DFT-r2SCAN gives CaPdNiP2 in I-4m2 (+3.6% uniaxial strain along [001]) a length of lattice vector a of 3.979 Å, a c lattice constant of 9.874 Å, a D_calc of 5.675 g/cm3, an average distance from each atom to its closest neighbor of 2.474 Å, a distance from phosphorus to the closest atom in its first coordination shell of 2.274 Å and a distance from P to its farthest first-shell neighbor of 2.394 Å.
r2SCAN+D3(BJ) predicts that Ga7AlS8 in P3m1 (-1% [11-20] uniaxial strain) has a length of lattice vector a of 3.574 Å, a c lattice constant of 31.19 Å, a D_calc of 3.738 g/cm3, an average distance from each atom to its closest neighbor of 2.317 Å, a distance from sulfur to the closest atom in its first coordination shell of 2.300 Å and a distance from S to its farthest first-shell neighbor of 2.331 Å.
As measured, Bi2O3 (α (bismite), P21/c) has a density of 9.371 g/cm³ (298 K, X-ray density). DFT-r2SCAN predicts that HP-Bi2O3 has a length of lattice vector a of 7.802 Å, a c lattice constant of 6.085 Å, a D_calc of 9.648 g/cm3, an average distance from each atom to its closest neighbor of 2.122 Å, a distance from bismuth to the closest atom in its first coordination shell of 2.117 Å and a distance from Bi to its farthest first-shell neighbor of 2.412 Å.
HSE06+D3 predicts that CaMgVI6 in P312 (under biaxial strain of +1% in the (0001) plane) has a length of lattice vector a of 7.429 Å, a c lattice constant of 7.058 Å, a D_calc of 4.316 g/cm3, an average distance from each atom to its closest neighbor of 2.919 Å, a distance from magnesium to the closest atom in its first coordination shell of 2.940 Å and a distance from Mg to its farthest first-shell neighbor of 2.940 Å.
As measured, Li3Tl (Fm-3m) has a = 6.671 Å (Fe3Al type (D0_3)). DFT-r2SCAN gives Li3Tl in Fm-3m a length of lattice vector a of 6.641 Å, a D_calc of 5.107 g/cm3, an average distance from each atom to its closest neighbor of 2.876 Å, a distance from thallium to the closest atom in its first coordination shell of 2.876 Å and a distance from Tl to its farthest first-shell neighbor of 2.876 Å.
Measurements on NbNO (P21/c) find a = 4.97, b = 5.033, c = 5.193 Å (298 K, X-ray diffraction, on the paper's own axes). DFT-PBEsol predicts that β-NbNO has a length of lattice vector a of 4.952 Å, a lattice parameter b of 5.017 Å, a c lattice constant of 5.168 Å, a D_calc of 6.455 g/cm3, an average distance from each atom to its closest neighbor of 2.004 Å and a lattice parameter β (conventional cell) of 99.96 °.
DFT-HSE06 predicts that K2Li2PtO4 in C2/m (-0.5% uniaxial strain along [001]) has a length of lattice vector a of 11.80 Å, a lattice parameter b of 3.237 Å, a c lattice constant of 5.977 Å, a D_calc of 5.395 g/cm3, an average distance from each atom to its closest neighbor of 2.062 Å and a distance from oxygen to the closest atom in its first coordination shell of 1.831 Å.
DFT-r2SCAN gives B3N2P in I-4m2 (at 20 GPa) a length of lattice vector a of 2.723 Å, a c lattice constant of 11.63 Å, a D_calc of 3.519 g/cm3, an average distance from each atom to its closest neighbor of 1.639 Å, a distance from nitrogen to the closest atom in its first coordination shell of 1.600 Å and a distance from N to its farthest first-shell neighbor of 1.603 Å.
DFT-r2SCAN gives InGaN2 in I-42d (under biaxial strain of -0.5% in the (001) plane) a length of lattice vector a of 4.753 Å, a c lattice constant of 9.439 Å, a D_calc of 6.620 g/cm3, an average distance from each atom to its closest neighbor of 2.009 Å, a distance from gallium to the closest atom in its first coordination shell of 1.959 Å and a distance from Ga to its farthest first-shell neighbor of 1.959 Å.
DFT-HSE06 gives SrBiAsO6 in P312 (under biaxial strain of +2.4% in the (0001) plane) a length of lattice vector a of 5.344 Å, a c lattice constant of 5.287 Å, a D_calc of 5.938 g/cm3, an average distance from each atom to its closest neighbor of 1.967 Å, a distance from strontium to the closest atom in its first coordination shell of 2.577 Å and a distance from Sr to its farthest first-shell neighbor of 2.577 Å.
In the lab, Si (P63/mmc) shows a = 3.8, c = 6.28 Å (δ, hP4, metastable, decompressed from β-Si). In the lab, Si (Fd-3m) shows a density of 2.33 g/cm³ (bulk). DFT-r2SCAN predicts that hexagonal diamond Si has a length of lattice vector a of 3.829 Å, a c lattice constant of 6.336 Å, a D_calc of 2.318 g/cm3, an average distance from each atom to its closest neighbor of 2.351 Å, a distance from silicon to the closest atom in its first coordination shell of 2.351 Å and a distance from Si to its farthest first-shell neighbor of 2.369 Å.
DFT-HSE06 predicts that In2Al3P5 in I-4m2 (P = 1 GPa) has a length of lattice vector a of 3.972 Å, a c lattice constant of 28.12 Å, a D_calc of 3.483 g/cm3, an average distance from each atom to its closest neighbor of 2.418 Å, a distance from phosphorus to the closest atom in its first coordination shell of 2.374 Å and a distance from P to its farthest first-shell neighbor of 2.520 Å.
DFT-HSE06 predicts that ScNbO4 in Cmc21 has a length of lattice vector a of 3.675 Å, a lattice parameter b of 15.88 Å, a c lattice constant of 5.196 Å, a D_calc of 4.421 g/cm3, an average distance from each atom to its closest neighbor of 1.925 Å and a distance from O to its farthest first-shell neighbor of 2.267 Å.
DFT-r2SCAN gives Fr2CuAgTiS4 in C222 (-1% [010] uniaxial strain) a length of lattice vector a of 6.098 Å, a lattice parameter b of 14.09 Å, a c lattice constant of 5.731 Å, a D_calc of 5.351 g/cm3, an average distance from each atom to its closest neighbor of 2.616 Å and a distance from sulfur to the closest atom in its first coordination shell of 2.286 Å.
DFT-r2SCAN gives Mg6ZnO7 in I4/mmm a length of lattice vector a of 2.976 Å, a c lattice constant of 29.46 Å, a D_calc of 4.115 g/cm3, an average distance from each atom to its closest neighbor of 2.095 Å, a distance from zinc to the closest atom in its first coordination shell of 2.104 Å and a distance from Zn to its farthest first-shell neighbor of 2.138 Å.
DFT-r2SCAN gives HgZnSe2 in Cm (at 1 GPa) a length of lattice vector a of 13.76 Å, a lattice parameter b of 4.133 Å, a c lattice constant of 7.253 Å, a D_calc of 6.919 g/cm3, an average distance from each atom to its closest neighbor of 2.494 Å and a distance from mercury to the closest atom in its first coordination shell of 2.647 Å.